Calculated properties

LDA predicts that monoclinic CuNCO [P2_1/m, no. 11] has a calculated energy band gap of 2.73 eV.

rMS-RPBEl predicts that rhombohedral AlNiF6 [R-3, no. 148] (at the lattice parameters of CrNiF6) has a calculated energy band gap of 0.00 eV.

evGW0@PBEsol predicts that cubic MgCdIn4O8 [F-43m, no. 216] has a calculated energy band gap of 2.83 eV.

GGA-PBEsol predicts that Au2ZnGeTe4 [I-4] (on the lattice of Ag2ZnGeTe4) has a calculated energy band gap of 0.00 eV.

DD-PBE0 predicts that trigonal LiOsF6 [P312, no. 149] has a calculated energy band gap of 6.12 eV.

r²SCAN predicts that orthorhombic Cr2FeAl [Pmmm, no. 47] (+1.2% equibiaxial strain in (001)) (remark: doubtful) has a calculated energy band gap of 0.00 eV.

rev-vdW-DF2 gives monoclinic Sn2HfGeN4 [Cm, no. 8] (uniaxially strained by +2% along [010]) a calculated energy band gap of 1.29 eV.

LDA predicts that rhombohedral ZnIn2SiO6 [R-3, no. 148] has a calculated energy band gap of 1.77 eV.

evGW0@r2SCAN gives trigonal BSe (boron monoselenide) [P-3m1, no. 164] (at the lattice parameters of BS) a calculated energy band gap of 2.89 eV.

r²SCAN predicts that ZnHOF [Pmn21] has a calculated energy band gap of 3.42 eV. In experiments on ZnHOF (Pna21), the optical gap is 3.6 eV (298 K, direct transition assumed in Tauc analysis, UV-Vis Tauc plot).

HSE gives orthorhombic SiO2 (silica) [C222_1, no. 20] ([100]–[010] shear strain: +1.2%) a calculated energy band gap of 7.52 eV. As measured, unstrained SiO2 (quartz, P3121) has a band gap of 9.0 eV (approximate).

r²SCAN predicts that rhombohedral BeZn4Te5 [R3m, no. 160] has a calculated energy band gap of 2.06 eV.

HISS gives tetragonal LaLuScAu3 [I4/mmm, no. 139] a calculated energy band gap of 0.00 eV.

HISS+SOC gives Al3BP4 [Pmm2] a calculated energy band gap of 1.99 eV.

HSE predicts that monoclinic In2Ga4AsP3BiSb [C2, no. 5] (remark: doubtful) has a calculated energy band gap of 0.27 eV.

HSE predicts that tetragonal Cs2YbCl4 [I4/mmm, no. 139] has a calculated energy band gap of 2.77 eV.

DSH predicts that orthorhombic BaZn2O3 [Immm, no. 71] (at the lattice parameters of SrZn2O3) has a calculated energy band gap of 4.37 eV.

HSE gives MgCdZn2S4 [Cm] (+0.8% biaxial strain in the (001) plane) a calculated energy band gap of 3.06 eV.

r2SCAN+SOC predicts that tetragonal MoIrZn [P4mm, no. 99] has a calculated energy band gap of 0.00 eV.

HSE predicts that periclase (magnesium oxide) (uniaxial strain ∥ [111]: +2.25%, transverse dimensions constant) has a calculated energy band gap of 6.32 eV. As measured, unstrained MgO (Fm-3m) has a band gap of 7.77 eV (reflectance).

r²SCAN gives tetragonal K2Li2SSe [P4mm, no. 99] a calculated energy band gap of 3.47 eV.

HSE predicts that tetragonal Cd3ZnSe4 [I-42m, no. 121] has a calculated energy band gap of 1.62 eV.

r2SCAN+D3(BJ) gives cubic RhAsSe [P2_13, no. 198] a calculated energy band gap of 1.13 eV.

OFR2 gives hexagonal BaPtZn [P6_3/mmc, no. 194] a calculated energy band gap of 0.00 eV.